Formula  Space group  System  Theory  Remark  Result  experiment
SrSnSe2  No. 26  -  r2SCAN  -  density 5.010 g/cm³; avg. NN distance rNN 2.878 angstrom; a-axis lattice constant 4.342 angstrom; lattice constant b 4.441 angstrom; c lattice constant 12.52 angstrom; shortest distance between tin and a neighbouring atom 2.774 angstrom  -
Co2Al3  No. 139  at 1.5 GPa  PET-OMat-S (machine-learned potential)  -  mean atomic volume 12.3 Å³/atom  -
Mn3Ga  No. 25  -  HSE06  -  electronic density of states near the Fermi level (within about 0.2 eV) 0.512 states/eV per atom; spin polarization near the Fermi level -49.61 %; arithmetic mean of the Voigt and Reuss shear moduli 36.53 GPa; Hill-averaged Young's modulus 90.34 GPa; largest local magnetic moment (spin contribution) 4.227 Bohr magnetons; relative total energy (P63/mmc phase taken as zero) 96.15 meV/atom  Mn3Ga (I4/mmm): ordered moment = 3 μB (powder, for Mn, neutron diffraction)
Cd3Sn2Se2Te3  No. 12  -  r2SCAN  doubtful: it includes the strain energy of another functional's geometry  heat of formation -0.41 eV per atom  -
Co5Al4Ge  No. 123  no spin  PBEsol  -  calculated band-gap energy 0.00 eV  -
wurtzite HgSe  P63mc  -  RPA@r²SCAN  -  relative total energy (P63/mmc phase taken as zero) -109.2 meV/atom  -
MgCdO2  No. 59  -  BEEF-vdW  -  directional harmonic mean hole mass ⟨1/mh*⟩⁻¹ 1.381 m₀  -
B19 WIr  No. 51  +1.2% uniaxial strain along [001]  HSE06  -  mean atomic volume 14.8 Å³/atom  unstrained WIr (Pmma): volume = 14.78 Å³/atom (diffraction)
TaTiNbW4Cr  No. 166  R-3m order with 100% unlike pairs  HSE06  -  calculated band-gap energy 0.00 eV  -
Ba5Sr3Ca2Zn2  I4mm  I4mm order with 53% unlike pairs  HSE12s+SOC  -  calculated band-gap energy 0.00 eV  -
Sc4CuO7  No. 12  -  MACE-MPA-0 (machine-learned potential)  -  lowest Γ-point phonon frequency excluding acoustic modes (imaginary reported as negative) 20.48 cm-1  -
BaMoF6  No. 148  -  MS-B86bl  -  spin polarization near the Fermi level 100 %; largest local magnetic moment (spin contribution) 1.741 Bohr magnetons  -